Calculated properties

* CuInSnTe3Se [P1, triclinic]: WC volume 30.5 Å³/atom
* rutile magnesium fluoride: AM05 volume 11.2 Å³/atom [experimental value: volume = 10.73 Å³/atom (diffraction)]
* Cs3AgTe [P63/m], -1% uniaxial strain along [0001]: GGA-PBEsol volume 46.1 Å³/atom
* Na2SiSeO6 [R3], +0.75% biaxial strain in the (11-20) plane: r²SCAN0 volume 10.3 Å³/atom